At the DFT (r2SCAN) level, Re5BC2 [P3m1] shows a formation enthalpy of -0.14 eV per atom.

According to r²SCAN+rVV10, Mg2Al2SbSe5 [R-3m] has an atomic volume of 24.6 Å^3/atom.

At the DFT (r2SCAN) level, Ge6La2Pd [Cm, no. 8] shows a total magnetic moment per atom of 0.00 μ_B/atom.

At the DFT-PBEsol level, Ag2O4Re [P3m1, no. 156] shows a theoretical bandgap energy of 2.41 eV.

At the r²SCAN+D3 level, Al3C3La [P63/mmc, no. 194] shows a total magnetic moment per atom of 0.00 μ_B/atom.

At the DFT (r2SCAN) level, Ag2C6Se5Sr4 [P321, no. 150] shows a theoretical minimum vertical gap between the valence and conduction bands of 0.13 eV.

According to r²SCAN+rVV10, Na2Ti2TeO8 [P43212] has a theoretical bandgap energy of 3.60 eV.

According to DFT (r2SCAN), FeLiS2 [Pna21, no. 33] has an atomic volume of 19.9 Å^3/atom.

According to r²SCAN+rVV10, AsSeU [P4/nmm, no. 129] (remark: the magnetic order is undecided) has a total magnetic moment per atom of 0.88 μ_B/atom. As measured, it has a saturation moment per atom of 0.43 μB (4.2 K, spontaneous moment from easy-axis magnetisation).

At the DFT (r2SCAN) level, CsMgO4Ta [P-1, no. 2] shows an atomic volume of 16.5 Å^3/atom.

According to DFT (r2SCAN), LBO (lithium triborate) has a calculated density of 2.48 g/cm3, a formation energy with respect to competing phases of -2 meV per atom and an E_coh of 6.40 eV per atom. As measured, it has a density of 2.47 g/cm³ (single crystal, X-ray density, X-ray diffraction).

At the r²SCAN+rVV10 level, K2MgS4Si [I-42m, no. 121] shows a formation enthalpy of -1.38 eV per atom.

At the r²SCAN+U level, FeNa2NiO4 [P-1, no. 2] shows an atomic volume of 10.2 Å^3/atom.

According to r²SCAN+D4, sulfur tetrafluoride [I-43m, no. 217] has a formation enthalpy of -1.68 eV per atom.

At the DFT (r2SCAN) level, CoGa3GeY [I4mm, no. 107] shows a modulus of elasticity in shear of 56.7 GPa and an elastic modulus (E) of 142 GPa.

According to DFT-PBE, Fe2HfSn [Fm-3m, no. 225] has a formation enthalpy of -0.23 eV per atom.